Simulation summary

LiNa2CuSe2 (P-6m2), biaxially strained by +1% in the (0001) plane, cell otherwise fixed by DFT (r2SCAN) → strain energy per atom 1.682 meV atom⁻¹, average in-plane stress (tensile positive) 1.320 GPa
Ni2AgAl2 (R-3m) by PET-OMat-S (machine-learned potential) → ΔE_f -0.12 eV/atom
W3MoS3Se5 (P3m1), uniaxially strained by -1% along [11-20] by PBE+D3(BJ) → strain energy per atom 1.294 meV atom⁻¹, longitudinal stress in uniaxial tension (+) or compression (−) -2.138 GPa
Ti2Se3S3, nanosheet by r2SCANh (remark: doubtful: the step to a band edge, which was taken from another method's bands, may not hold here) → calculated bandgap 0.86 eV
GaAl2N3 (P3m1), uniaxially strained by +1% along [0001] by DFT (PBEsol) → mean ε_trans -0.160 %
Eu5PbGe5 (P-6m2) by PBE+U → largest single-site spin moment (m_max) 6.780 Bohr magnetons
CdI2-type hafnium diselenide, biaxially strained by +1.5% in the (0001) plane by PBE+D3(BJ) → strain energy per atom 4.019 meV atom⁻¹, average in-plane stress (tensile positive) 2.001 GPa
Y2InGaO6 (R3), at 12 GPa by DFT (PBEsol) → m_e* 0.36 m₀
Bi2OS2 (P4/nmm) by r2SCAN+rVV10 → calculated bandgap 1.08 eV; vs experimental value: optical gap = 0.99 eV (from a Tauc plot that assumes a direct transition, at an unstated temperature, by diffuse reflectance, on a powder)
KLiTa2O6 (R3) by DFT (PBEsol) → density 6.795 g/cm3, mean nearest-neighbour distance 2.018 angstrom, lattice parameter along the a axis 5.542 angstrom, cell parameter along the c axis 13.89 angstrom, first-shell ⟨d⟩ at the Ta site 1.967 angstrom
luzonite-type In3GaAs4 (P-43m) by DFT (LDA) → arithmetic mean of the Voigt and Reuss shear moduli 30.12 GPa, Hill-averaged Young's modulus 77.80 GPa, C11 89.14 GPa, C12 48.83 GPa, C44 39.42 GPa, isotropic Poisson ratio (VRH) 0.292
Sc5GaN6 (C2/m) by vdW-DF (remark: doubtful: it includes the strain energy of another functional's geometry) → ΔE_f -1.83 eV/atom
PbSrZr2O6 (Amm2) by DFT (PBE) (remark: doubtful: it includes the strain energy of another functional's geometry) → ΔE_f -2.87 eV/atom
cubic lithium iodide, at 1 GPa by GW (G0W0 from PBE) → calculated E_g (direct) 6.198 eV; vs experimental value: LiI (Fm-3m) at ambient pressure: band gap = 5.9 eV
Pt4AuCuSn2 (Amm2) by DFT (LDA) → near-Fermi-level density of states (DOS, window half-width ≈ 0.2 eV) 0.356 states/eV per atom
WMoS3Se (P3m1), at 1 GPa by GW (G0W0 from LDA) (remark: doubtful) → calculated bandgap 1.19 eV
cubic PTO by DFT (PBE) → bulk modulus 174 GPa; vs experimental value: PbTiO3 (tetragonal perovskite, P4mm): bulk modulus = 88 GPa (single crystal, Brillouin light scattering)
WMo3S4Se4 (P3m1), +1% biaxial strain in the (0001) plane by r2SCAN+D3(BJ) → volume 19.4 Å³/atom
MnCoPd3Ni3 (Pmm2) by SevenNet-l3i5 (machine-learned potential) → bulk modulus 158 GPa
PdPt2 (P6_3/mmc) by DFT (PBE) → near-Fermi-level density of states (DOS, window half-width ≈ 0.2 eV) 1.929 states/eV per atom
Al4AsP3 (P-43m) by DFT (PBE) → m_h* (harmonic average over directions) 0.313 m₀, arithmetic mean of the Voigt and Reuss shear moduli 45.20 GPa, Hill-averaged Young's modulus 113.8 GPa, C11 120.0 GPa, C12 58.05 GPa
Cd2SeS (Pmn2_1), biaxially strained by +1.5% in the (001) plane, cell otherwise fixed by Stillinger-Weber (force field) → strain energy per atom 4.822 meV atom⁻¹, average in-plane stress (tensile positive) 1.911 GPa
Ta5Al2C3 (R-3m) by PET-OMat-S (machine-learned potential) → minimum optical phonon frequency ω_min at the Γ point (imaginary modes negative) 54.65 1/cm
Ni8Ge3Si5 (Pm), biaxially strained by -2.25% in the (001) plane, cell otherwise fixed by DFT (PBEsol) → near-Fermi-level density of states (DOS, window half-width ≈ 0.4 eV) 0.276 states/eV per atom, strain energy per atom 17.44 meV atom⁻¹, average in-plane stress (tensile positive) -10.63 GPa